First-principles data

r2SCAN meta-GGA run on Ti1−xZrx (x = 0.5) (P63/mmc), randomly substituted solid solution finished: volume per atom = 20.4 A^3/atom
r2SCAN+rVV10 run on potassium tin bromide (KSn2Br6) (C2/m) finished: volume per atom = 35.6 A^3/atom
r2SCAN+rVV10 run on GeVSe4 (P2/m) finished: volume per atom = 22.2 A^3/atom
r2SCAN meta-GGA run on lithium ruthenium tin nitride (Li2RuSnN) (P4/mmm) finished: volume per atom = 13.2 A^3/atom
r2SCAN meta-GGA run on perovskite RuYO3 finished: volume per atom = 11.4 A^3/atom
r2SCAN+U run on NixCa1−xNb2O6 (x = 0.667) (Pbcn), randomly substituted solid solution finished: volume per atom = 11.7 A^3/atom
r2SCAN meta-GGA run on skutterudite Co2Ge3S3 (R-3) finished: volume per atom = 16.0 A^3/atom
r2SCAN meta-GGA run on Co0.492Rh0.508 (Fm-3m), random alloy finished: volume per atom = 12.7 A^3/atom
r2SCAN+rVV10 run on Cr2La2Si2C (I4/mmm) finished: volume per atom = 18.5 A^3/atom
r2SCAN meta-GGA run on LaTi1.5Cr0.5Al20 (Fd-3m), randomly substituted solid solution finished: volume per atom = 16.9 A^3/atom
r2SCAN+U run on Ni2Si0.125Ge0.875O4 (Fd-3m), randomly substituted solid solution finished: volume per atom = 9.9 A^3/atom
r2SCAN meta-GGA run on V3As2 (P4/m) finished: volume per atom = 15.1 A^3/atom [lab value: volume 14.78 Å³/atom (diffraction)]
r2SCAN meta-GGA run on copper platinum sulfide (CuPt2S4) (P2/m) finished: volume per atom = 17.9 A^3/atom
r2SCAN+rVV10 run on chromium tantalum sulfide (CrTa2S6) (C2/m) finished: volume per atom = 19.9 A^3/atom
r2SCAN meta-GGA run on TixHf1−xSi2 (x = 0.75) (Cmcm), randomly substituted solid solution finished: volume per atom = 14.7 A^3/atom
r2SCAN+rVV10 run on MoSSe (R3m), randomly substituted solid solution finished: volume per atom = 19.4 A^3/atom